Mg2CdHgS3Se (Pm) | PBEsol | computed smallest direct gap: 1.137 eV
Cs₂LaBiSe₄ (No. 10) | vdW-DF-cx | computed smallest direct gap: 1.982 eV
KAgCdS₂ (No. 13) | LMBJ | computed smallest direct gap: 3.378 eV [measured: KAgCdS2 (alloy, P-3m1): band gap = 1.92 eV (diffuse reflectance)]
magnesium hexafluorotitanate (MgTiF₆) (No. 12) | HSE06 | computed smallest direct gap: 6.886 eV
As₄S₇ (No. 2) | rev-vdW-DF2 | computed smallest direct gap: 0.445 eV
Ga₃Al₂P₅ (No. 44), on the lattice of Ga3Al2As5 | GW (G0W0@r2SCAN) | computed smallest direct gap: 2.436 eV
stibnite (antimony trisulfide) (No. 62) | DSH | computed smallest direct gap: 1.850 eV [measured: smallest direct gap = 1.72 eV (single crystal, optical absorption)]
Ba₂ScBiO₆ (No. 148) | HSE06 (remark: doubtful) | computed smallest direct gap: 3.693 eV | hole eff. mass (directional harmonic avg.): 1.138 m_0